Computed values

In experiments on unstrained AgInTe2 (I-42d), the highest zone-centre phonon is 168 cm⁻¹ (far-infrared reflectivity). When AgInTe2 in I-42d (-1.6% biaxial strain in the (100) plane) is calculated with MACE-MPA-0 (machine-learned potential) (remark: without LO-TO splitting), the highest zone-center phonon is 155 cm⁻¹. When HfTi3CN2 in #44 is calculated with MACE-MPA-0 (machine-learned potential) (remark: without LO-TO splitting), the highest zone-center phonon is 612 cm⁻¹. When SiS2 (bulk chain structure of edge-sharing tetrahedra, Ibam) at ambient pressure is measured, the highest zone-centre phonon is 630 cm⁻¹ (Raman). When SiS2 in #154 (at a pressure of 4.5 GPa) is calculated with PET-OMAD-S (machine-learned potential) (remark: without LO-TO splitting), the highest zone-center phonon is 558 cm⁻¹. We ran MACE-MPA-0 (machine-learned potential) on TiAgAl in #194 (cell parameters taken from TiPdAl) (remark: without LO-TO splitting) and found that its highest zone-center phonon is 324 cm⁻¹. When CoFCl in #11 is calculated with r2SCAN+rVV10 (remark: without LO-TO splitting), the highest zone-center phonon is 383 cm⁻¹. Experiment gives SrO (Fm-3m) a highest zone-centre phonon of 227 cm⁻¹ (infrared dielectric response). When zincblende SrO is calculated with r2SCAN+D3(BJ) (remark: without LO-TO splitting), the highest zone-center phonon is 331 cm⁻¹. When Cd2MgS2Se in #44 is calculated with r²SCAN (remark: without LO-TO splitting), the highest zone-center phonon is 338 cm⁻¹. When ScBiSb2Se2Te4 in #6 (+1% (010) biaxial strain) is calculated with rVV10 (remark: without LO-TO splitting), the highest zone-center phonon is 210 cm⁻¹. When unstrained Cu2ZnSnSe4 (I-4) is measured, the highest zone-centre phonon is 236 cm⁻¹ (powder, Raman). When Cu2ZnSnSe4 in #121 (+1% (110) biaxial strain) is calculated with PET-OMAD-S (machine-learned potential) (remark: without LO-TO splitting), the highest zone-center phonon is 219 cm⁻¹. When AgAuBr2Cl2 in #2 (-1.5% (001) biaxial strain) is calculated with PET-MAD-S 1.6+D3(BJ) (machine-learned potential) (remark: without LO-TO splitting), the highest zone-center phonon is 332 cm⁻¹. When CaIn2O4 in #227 is calculated with r²SCAN (remark: without LO-TO splitting), the highest zone-center phonon is 598 cm⁻¹. We ran GGA-PBEsol on NbSiC2 in #160 (remark: without LO-TO splitting) and found that its highest zone-center phonon is 699 cm⁻¹. When Hf2CrIn in #123 (uniaxial strain ε = +1.6% along [100]) is calculated with PET-OMat-S (machine-learned potential) (remark: without LO-TO splitting), the highest zone-center phonon is 195 cm⁻¹. We ran HSE on SnZrSi2O7 in #5 (cell parameters taken from SnZrGe2O7) (remark: without LO-TO splitting) and found that its highest zone-center phonon is 949 cm⁻¹. When LaZrNi2Ge2 in #164 is calculated with GGA-PBEsol (remark: without LO-TO splitting), the highest zone-center phonon is 245 cm⁻¹. When YbHgSn in #186 ((0001) in-plane biaxial strain of +2%, no out-of-plane cell relaxation) is calculated with r²SCAN (remark: without LO-TO splitting), the highest zone-center phonon is 123 cm⁻¹.